Simulation summary

Measurements on U3O8 (Amm2) find a band gap of 1.89 eV (film, UV-vis spectroscopy). With HSE12s, we obtain for uranous-uranic oxide (space group P-31m, trigonal) (remark: doubtful) a theoretical bandgap of 0.0 eV.